[DFT-r2SCAN] NbRuFe4 in F-43m: formation energy = 0.0 eV/atom
[DFT-PBEsol] Sr₂Pd₂FeRuGe₄ in C222, No. 21: density = 7.497 g/cm³, mean distance to the nearest neighbour = 2.581 Å, lattice constant a = 5.897 Å, lattice constant b = 10.65 Å, lattice constant c = 5.895 Å, mean distance from Ru to its 4 nearest neighbours = 2.486 Å
[DFT-PBEsol] Ga₂Al₂N₃As in P3m1, No. 156: lowest optical phonon at the zone centre (negative if imaginary) = 46.93 cm⁻¹
[DFT-r2SCAN] Cd2MgS2Te in Imm2 (remark: without LO-TO splitting): highest zone-center phonon = 342 cm-1
[B1WC] ZnAlBSe₄ in I4̄, No. 82: calculated band gap = 3.4 eV
[DFT-PBEsol] BaNi₂Si in Pmmn, No. 59: volume = 19 Å³/atom
[DFT-r2SCAN] Sr₂AuO₂I in R3̄m, No. 166: volume = 25 Å³/atom
[DFT-PBEsol] V5Mo in C2/m: density of states within about 0.2 eV of the Fermi level = 1.425 states/eV per atom
[DFT-PBEsol] GeSi₂ in I4₁/amd, No. 141, pressurized to 1 GPa (remark: without LO-TO splitting): highest zone-center phonon = 488 cm-1
[DFT (LDA)] Ge₅SSe₂Te₂ in R3m, No. 160: volume = 23 Å³/atom
[DFT-r2SCAN] ordered InZr₀.₅Ti₀.₅ in P4mm, No. 99: density = 7.064 g/cm³, mean distance to the nearest neighbour = 3.030 Å, lattice constant a = 3.090 Å, lattice constant c = 9.078 Å, mean distance from the In site to its 12 nearest neighbours = 3.189 Å
[AM05] Zn₆S₃Te₂Se in C2, No. 5: calculated band gap = 1.3 eV
[DFT-HSE06] IrRhPt10 in C2/m, +3% biaxial strain in the (001) plane: volume = 15 Å³/atom
[DFT-HSE06] In₄AlAs₄Sb in R3m, No. 160, strained +2.25% in shear between [11̄00] and [112̄0]: calculated band gap = 0.4 eV
[DFT-HSE06] In3Ga2P4As in Imm2: calculated band gap = 1.3 eV
[DFT-HSE06] KGaGe in P6₃/mmc, No. 194, same cell size and shape as KGaSi: calculated band gap = 0.6 eV
[PET-OMat-S (machine-learned potential)] MoNi2Si2 in P4/mbm (remark: without LO-TO splitting): highest zone-center phonon = 412 cm-1
[DFT-PBEsol] Hf₃Ni in P4/mmm, No. 123 (remark: doubtful): electron-phonon coupling constant λ = 0.588
[DFT-r2SCAN] RuNi3Al4 in P4/mmm: density of states within about 0.2 eV of the Fermi level = 0.433 states/eV per atom
[LMBJ] NaLi₂Sb in Amm2, No. 38 (remark: doubtful): hole mass (harmonic mean over directions) = 0.564 m_e
[BEEF-vdW] CaTl2GeSe4 in I-42m: elastic constant C44 = 0.21 GPa
[DFT-PBEsol] RbScSe₂ in R3̄m, No. 166: lowest optical phonon at the zone centre (negative if imaginary) = 76.64 cm⁻¹, mean electronic relative permittivity = 6.738, mean linear thermal expansion coefficient at 300 K = 16.23 10⁻⁶/K, thermal expansion coefficient across the c axis at 300 K = 14.76 10⁻⁶/K, thermal expansion coefficient along the c axis at 300 K = 19.17 10⁻⁶/K, mean Grüneisen parameter at 300 K = 1.409
[WC] Ag₂ZnSiO₄ in Pc, No. 7: volume = 13 Å³/atom [expt.: volume = 12.98 Å³/atom (diffraction)]
[DFT-PBEsol] Ba₂Sb₂S₅ in P2₁/c, No. 14: bulk modulus = 28 GPa